Calculated properties

SnGeSi$_4$ (Imm2) by HSE06@PBE → calculated bandgap energy 0.71 eV
Ga$_2$Al$_2$Sb$_3$As (Fmm2) by r²SCAN → calculated bandgap energy 0.58 eV
HfSeS (P3m1), sheet, 1 layer by PBE+D3(BJ) → calculated bandgap energy 0.73 eV
clausthalite (lead(II) selenide), (110) facet, 8.7 Å thick film by r²SCAN → calculated bandgap energy 1.36 eV [experiment: bulk PbSe (Fm-3m): band gap = 0.26 eV (295 K, optical absorption edge)]
R-Nb2O5 (C2/m) by GGA-PBE → calculated bandgap energy 2.29 eV [experiment: Nb2O5 (amorphous): band gap = 3.4 eV]
aluminium oxide (R$\bar{3}$), (11$\bar{2}$0) facet, 7.2 Å thick film by GGA-PBEsol → calculated bandgap energy 3.56 eV [experiment: bulk Al2O3 (phase not stated): band gap = 9.0 eV (approximate)]
Ca2PbO4 (Pbam), (010) surface, 19.8 Å film by HSE06@PBE → calculated bandgap energy 2.65 eV [experiment: bulk Ca2PbO4 (orthorhombic, Pbam): band gap = 2.94 eV (powder)]
Sn (Imma), (100) surface, 14.4 Å film by GGA-PBE → calculated bandgap energy 0.00 eV [experiment: bulk Sn (α): band gap = 0.0 eV (300 K, direct)]
SrCaPCl (P4/mmm), (110) facet, 12.1 Å thick film by HSE → calculated bandgap energy 1.51 eV
rhenium antimonide ReSb$_4$ (P$\bar{1}$) by r²SCAN → calculated bandgap energy 0.00 eV
cesium palladium bismuth arsenide Cs$_2$PdBiAs (Amm2) by LDA → calculated bandgap energy 0.39 eV
CdZn$_4$SSe$_4$ (Imm2) by GGA-PBEsol → calculated bandgap energy 1.15 eV